Hg(HF)2(AsF6)2 (P-1): theory against experiment

Volume: calculated: r²SCAN+rVV10 12.51 Å³/atom | experiment: 13.33 Å³/atom (150 K, diffraction)